vdW-DF3-opt2 predicts that zircon-type ZrSiO4 has an elastic stiffness c33 of 456 GPa, an elastic stiffness c44 of 105 GPa and an elastic stiffness c66 of 45.9 GPa. Experimentally, ZrSiO4 (I41/amd) has a C33 of 489.6 GPa (zircon), a C44 of 113.3 GPa (zircon) and a C66 of 48.5 GPa (zircon).
r2SCAN0 gives tetragonal Fe2B (I4/mcm) a lattice parameter along the a axis of 5.266 angstrom and a c-axis length of 4.185 angstrom. In experiments on it, a = 5.109, c = 4.248 Å (CuAl2 type).
BLYP gives pyrite-type MnSe2 a cell volume per atom of 23.2 Å³/atom. In experiments on it, the volume is 22.02 Å³/atom (diffraction).
HSE06+D3 gives O3 Sm2 (C2/m, No. 12) (remark: 4f levels left out) a calculated electronic band gap of 5.35 eV. In the lab, O3 Sm2 (B-form, C2/m) shows an optical gap of 5.04 eV (film, 298 K, UV absorption edge).
LAK gives paraelectric SbSI a lattice parameter along the a axis of 9.085 angstrom, a lattice constant b of 4.189 angstrom and a c-axis length of 10.596 angstrom. As measured, it has a = 8.533, b = 4.104, c = 10.142 Å (powder, 300 K, synchrotron XRD, on the paper's own axes).
mTASK predicts that Cu2 S4 Sn1 Tl2 (Ibam, No. 72) (r²SCAN-relaxed geometry) has a calculated electronic band gap of 0.99 eV. Experimentally, it has a band gap of 1.4 eV (powder).
DFT-r2SCAN gives K2Zn(CN)4 (Fd-3m) a lattice parameter along the a axis of 12.507 angstrom. When K2Zn(CN)4 (Fd-3m) is measured, a = 12.54 Å (spinel).
DFT (LDA) gives La1 Te3 (Cmcm, No. 63) a cell volume per atom of 30.5 Å³/atom.
r2SCANh gives CaMgSi (Pnma) a Debye temperature of 516 K.
rVV10 predicts that pyrochlore La2Hf2O7 (Fd-3m, No. 227) (remark: without LO-TO splitting) has a highest-frequency Γ mode without LO–TO splitting of 735 cm-1. In experiments on it, the highest zone-centre phonon is 755 cm⁻¹ (pyrochlore, powder, highest Raman-active mode, F2g, Raman spectroscopy).
r2SCAN+rVV10 predicts that fct FePt has a cell volume per atom of 13.8 Å³/atom. Measurements on it find a volume of 13.80 Å³/atom (diffraction).
r2SCAN+rVV10 gives C40 NbSi2 (P6222, No. 180) an energy of cohesion of 6.03 eV per atom.